DFT results

PET-OMat-S (machine-learned potential) predicts that Te8WZr (space group P422) (remark: without LO-TO splitting) has a highest optical phonon frequency at Γ of 200 1/cm.
MACE-MPA-0 (machine-learned potential) gives BiNaO6Sn2 (space group R3) a bulk modulus B of 109 GPa.
PBE gives L21 GeMnNi2 an atomic volume of 12.2 A^3/atom.
LDA+SOC gives Se4TiW (space group P-6m2) (remark: doubtful: the average over energy may be far from the value at the Fermi level itself, and can even change the other way) an average DOS within approximately ±0.4 eV of the Fermi level of 0.342 states/eV per atom.
LDA gives the Cu4Pt(10-11) surface (space group R-3m) (6.7 Å film) an average DOS within approximately ±0.2 eV of the Fermi level of 0.420 states/eV per atom.
PBE gives the (100) surface of In2GaP3 (space group I-4m2) (6.1 Å film) a calculated minimum direct band gap of 0.845 eV.
PBE+D3(BJ) predicts that a 2D sheet of 4Ha-NbSe2 (2 layers) has a calculated Eg of 0.00 eV. Experiment gives bulk NbSe2 (P-6m2) a band gap of 0 eV (a metal, no gap).
PBEsol gives the (11-20) surface of AuGaSeTe (space group R3m) (8.6 Å film) an average nearest-neighbor distance ⟨dNN⟩ of 2.485 angstrom, a film thickness (nucleus to nucleus) of 7.583 angstrom and a separation of the closest pair of atoms of 2.381 angstrom.
PBEsol predicts that Cd8Te3SSe4 (space group R3m) has a mixing energy relative to Cd2SSe and Cd2TeSe in the R3m structure of 7.054 meV/atom.
PBE+D3(BJ) gives substitutional phosphorus on the sulfur site (P_S) (site 1 of 3) in ordered WS1.5Se0.5 (space group P3m1) (16.7% P) (remark: doubtful) a total spin moment ms of the cell of 0.148 μ_B and a maximum local spin moment of 0.075 μ_B.
PBE predicts that the AlGe2SnY2(100) surface (space group C2/m) (10.4 Å film) has an average DOS within approximately ±0.2 eV of the Fermi level of 0.497 states/eV per atom.
PBE predicts that the ordered MnSi0.5Ge0.5(100) surface (space group P21) (4.6 Å film) has a surface formation energy of 1.43 J m⁻².
PBE predicts that AsIn3P2 (space group I-4m2) has a lowest q = 0 optical phonon frequency ν_opt (minus sign if imaginary) of 54.40 1/cm.
r²SCAN gives the (100) surface of Ni2InBi (space group Pmn21) (8.1 Å film) a work function of 4.31 eV.
LDA predicts that substitutional boron on the germanium site (B_Ge) in ordered Ge0.5SiSn0.5C (space group P3m1) (1 in 4) has an average DOS within approximately ±0.4 eV of the Fermi level of 0.092 states/eV per atom.
WC gives IrPd (space group P4/mmm) (remark: doubtful: it includes the strain energy of another functional's geometry) a mixing energy relative to Pd and Ir in the Fm-3m structure of 175.9 meV/atom.
WC predicts that Ga2La3Mg3Tl (space group P-6) (remark: doubtful: it includes the strain energy of another functional's geometry) has a mixing energy relative to MgLaTl and MgLaGa in the P-62m structure of 10.19 meV/atom.
LDA gives the Fe2Ni3(001) surface (space group Immm) (6.3 Å film) (remark: doubtful: it includes the strain energy of another functional's geometry) a surface formation energy of 3.26 J m⁻².
PBEsol predicts that substitutional oxygen on the nitrogen site (O_N) in NNa3 (space group P6/mmm) (25% O) has an average DOS within approximately ±0.4 eV of the Fermi level of 0.126 states/eV per atom.
PBE predicts that HfGeO4 (space group F222) has an average ε∞ of 4.243 and a zero-frequency electronic refractive index (directional average) of 2.060.
LDA predicts that ordered In0.5Ga0.5P0.5As0.5 (space group Pmc21) has a calculated Eg of 0.56 eV.
PBEsol predicts that As substituting for Ge (site 4 of 9) in Ge9Si (space group R3m) (1 in 36) (remark: doubtful: it includes the strain energy of another functional's geometry) has a substitutional energy of 0.34 eV.
PBE+D4 predicts that a sheet of BiSbSeTe2 (space group R3m) (1 layer) (remark: doubtful) has a CBM depth below vacuum of 4.39 eV.
PBE+rVV10L predicts that a neutral magnesium self-interstitial (Mg_i) in ordered Mg0.4Zn0.6O (space group R3m) (30-atom cell, from the pure elements) (remark: doubtful: it includes the strain energy of another functional's geometry) has a formation energy of 0.57 eV.
LDA gives the Co2NbSb2Sc(11-20) surface (space group R3m) (4.2 Å film) a surface formation energy of 1.94 J m⁻².
PBEsol predicts that the (010) surface of Fe4Ni (space group Fmmm) (8.0 Å film) has an average DOS within approximately ±0.2 eV of the Fermi level of 0.962 states/eV per atom, a spin polarisation in the vicinity of the Fermi level of -54.08 % and a maximum local spin moment of 2.857 μ_B.
PBE predicts that MgCdIn4O8 (space group F-43m) (remark: doubtful) has a mh* (harmonic average over directions) of 6.595 m_0.
revTPSS gives BeSiZr (space group P63/mmc) (remark: doubtful: it includes the strain energy of another functional's geometry) a ΔEf of -0.83 eV/atom.
PET-OMat-S+D3(BJ) (machine-learned potential) predicts that Sc substituting for Sb (site 2 of 3) in BiSb3Te6 (space group Cm) (1 in 9) has a substitutional energy of -2.63 eV.
PBEsol gives N substituting for As in zinc-blende GaAs (space group F-43m) (1 in 16) a length of lattice vector a of 5.586 angstrom, a ⟨d⟩ from the doped site to its 4 NNs of 2.043 angstrom and a ΔV/V (per-atom volumes) of -4.005 %.
r²SCAN predicts that ordered Sc0.8In0.2N (space group R-3m) has a ΔEf of -1.75 eV/atom.
SevenNet-0 (machine-learned potential) predicts that N substituting for O (site 1 of 3) in GeSi3O8 (space group C2/m) (1 in 24) has a substitutional energy of 4.80 eV.